Measurements on Bi2Te3 (R-3m) find a formation enthalpy of -78.7 kJ/mol (hexagonal, 298 K).
Task: estimate the revPBE result for tellurobismuthite (Bi$_2$Te$_3$) (remark: it relaxed far from the starting structure).
Answer: E$_{form}$ -0.3 eV per atom

Task: estimate the HSE06 result for Pb$_2$MnO$_4$ (No. 114) (remark: in its own antiferromagnetic order).
Answer: net spin moment 0.0 Bohr magnetons per atom

Measurements on CuO (C2/c) find a formation enthalpy of -157.3 kJ/mol (tenorite, 298 K).
Task: estimate the SCAN result for monoclinic CuO (C2/c).
Answer: E$_{form}$ -0.8 eV per atom

In experiments on SiSe2 (Ibam), the volume is 28.28 Å³/atom (diffraction).
Task: estimate the optB86b-vdW result for orthorhombic SiSe$_2$ (No. 72).
Answer: average volume per atom 28 A^3/atom

Q: What does B3LYP give for montebrasite (LiAl(PO$_4$)(OH))?
A: The E$_{form}$ is -2.6 eV per atom.

Experiment gives Ca5(BO3)3F (Cm) a volume of 12.59 Å³/atom (diffraction).
Q: What does PBE give for Ca5(BO3)3F (Cm)?
A: The average volume per atom is 13 A^3/atom.

Measurements on Sc2O3 (Ia-3) find a refractive index of 1.9943 (cubic, at 589 nm).
Task: estimate the r2SCAN with independent particles and HSE06's gap, at long wavelengths result for cubic Sc$_2$O$_3$ (on the r2SCAN structure).
Answer: refr. index 1.98 and birefringence Δn 0.000

Measurements on FeSO4·H2O (C2/c) find a bulk modulus of 45 GPa (high-pressure diffraction).
Task: estimate the HSE06 result for szomolnokite (FeSO$_4$·H$_2$O).
Answer: compression modulus 48 GPa

As measured, FeSe2 (Pnnm) has a bulk modulus of 121.6 GPa (marcasite-type orthorhombic, single crystal, 300 K, single-crystal X-ray microdiffraction in diamond anvil cell).
Q: What does HSEsol give for marcasite-type FeSe$_2$ (No. 58)?
A: The compression modulus is 127 GPa.

In the lab, Eu3S4 (I-43d) shows a volume of 22.14 Å³/atom (diffraction).
Q: What does RPBE give for Eu$_3$S$_4$ (No. 220)?
A: The average volume per atom is 24 A^3/atom.

Q: What does B3LYP give for K$_2$CuIn$_3$Se$_6$ (No. 15) (on the r2SCAN+rVV10 structure)?
A: The computed direct band gap is 2.12 eV.

Task: estimate the r2SCAN+rVV10 result for ZnSO$_4$·7H$_2$O (No. 19).
Answer: atomisation energy per atom 3.75 eV per atom

Q: What does r²SCAN give for orthorhombic LuFeO$_3$ (No. 62)?
A: The E$_{form}$ is -2.8 eV per atom.

Measurements on ZnO (P63mc) find a zone-centre LO phonon of 575 cm⁻¹ (A1, approximate, 0.2-0.8 at.% Mn-implanted, annealed at 700 °C, Raman scattering).
Task: estimate the B3LYP result for zincite (ZnO) (remark: the highest of several in any direction).
Answer: longitudinal optical phonon frequency at the Γ point 571 1/cm

Q: What does r2SCAN+D4 give for LaAl (Cmcm)?
A: The lattice parameter a is 9.444 Å, the b is 7.769 Å and the lattice parameter c is 5.731 Å.

In experiments on VCl2 (P-3m1), a = 3.601, c = 5.835 Å (CdI2 type).
Q: What does r2SCAN+D3 give for CdI2-type VCl$_2$ (No. 164)?
A: The lattice parameter a is 3.544 Å and the lattice parameter c is 5.818 Å.